compound, symmetry, system, functional, remark, result, experimental value
tetradymite-type Sb2SeTe2, R-3m, -1% biaxial strain in the (0001) plane, PBE+D3(BJ), without LO-TO splitting, top optical phonon 183 cm⁻¹, "unstrained Sb2SeTe2 (rhombohedral tetradymite-type, R-3m): highest zone-centre phonon = 168 cm⁻¹ (300 K, polarised micro-Raman)"
Pb₂Bi₂Te₅, "Cm, monoclinic", -, hybrid DFT (HSE06), -, calculated smallest direct gap 0.422 eV, -
ZrWGe₂, "Immm, orthorhombic", constrained to the ZrTaGe₂ lattice, DFT (PBE), -, mean distance to the nearest neighbour 2.684 Å; mean distance from the W site to its 4 nearest neighbours 2.661 Å, -
silver gallium telluride, "Ama2, orthorhombic", -, PBE+D3(BJ), -, calculated band gap 0.0 eV, "AgGaTe2 (chalcopyrite, I-42d): band gap = 1.32 eV (300 K)"
MnFePd, I4mm, -, vdW-DF-cx, -, net moment 0.0 μB per atom, -
Ta, Im-3m, -, WC+SOC, -, calculated band gap 0.0 eV, "band gap = 0 eV (a metal, no gap)"
ZnHgSeTe, "Pmm2, orthorhombic", biaxially strained by +3% in the (001) plane, DFT (PBE), -, lattice constant a 4.485 Å; lattice constant b 4.539 Å; lattice constant c 6.009 Å; density 6.415 g/cm³; mean distance to the nearest neighbour 2.645 Å; shortest distance from Te to its first shell of neighbours 2.690 Å, -
Pb₂SnNbO₆, "P4/mmm, tetragonal", -, DFT (PBEsol), -, energy of formation -1.7 eV per atom, -